Formula & Space group & Case & Method & Remark & Result & lab value \\
\hline
B$_2$NSb & P$\bar{6}$m2 & - & rev-vdW-DF2 & - & ΔH$_f$ 1.59 eV atom⁻¹ & - \\
Sb$_2$SeTe$_2$ & - & 2D sheet & LAK & doubtful & VBM depth below vacuum 4.84 eV & - \\
PbCaTi$_2$O$_6$ & R3m & - & PBEsol & doubtful & average electron effective mass 1.26 m0 & - \\
Bi$_2$Te$_3$ & R$\bar{3}$m & - & PBE+D3(BJ) & - & modulus of rigidity (Hill average) 23.54 GPa; aggregate Young's modulus Y (VRH) 58.65 GPa; single-crystal elastic constant C11 75.22 GPa; single-crystal elastic constant C12 18.25 GPa; single-crystal elastic constant C13 27.73 GPa & shear modulus = 18 GPa (polycrystal, 300 K, resonant ultrasound), Young's modulus = 32 GPa, C11 = 68.47 GPa (single crystal, 300 K, sound velocity), C12 = 21.8 GPa (280 K, ultrasound), C13 = 27 GPa (280 K, ultrasound) \\
CdZn$_3$O$_4$ & P$\bar{4}$3m & - & PBEsol & - & ρ 6.021 g/cm³; average nearest-neighbor distance 2.008 Å; a 4.684 Å; average O-site bond length (4 nearest neighbors) 2.032 Å & - \\
MnNiTi2O6 & R3 & +2.25% shear strain between [11-20] and [0001] & PBE & - & total magnetic moment per atom 0.30 μB/atom & - \\
HfSnO4 & Cmmm & - & LDA & - & harmonic average of the effective mass of holes over crystal directions 1.621 m0 & - \\
AlGaN$_2$ & Pmma & - & HSE06@PBE & - & theoretical electronic band gap 2.60 eV & - \\
AgAuHgSiTe$_4$ & I$\bar{4}$ & - & PET-OMAD-S (machine-learned potential) & - & ΔH$_f$ -0.02 eV atom⁻¹ & - \\
LiNO3 & R-3c & - & LDA & - & ρ 2.629 g/cm³; average nearest-neighbor distance 1.409 Å; a 4.590 Å; cell length c 14.32 Å; average Li-site bond length (6 nearest neighbors) 2.070 Å & density = 2.36 g/cm³ (hexagonal, 293 K), a = 4.692, c = 15.215 Å (single crystal, single-crystal X-ray diffraction) \\
TiSiC2 & P63mc & - & PBEsol & doubtful & one-third of the trace of the high-frequency dielectric tensor 15.13 & - \\
CaPbC$_2$O$_6$ & R$\bar{3}$ & - & PBEsol & - & bulk elastic modulus 75 GPa & - \\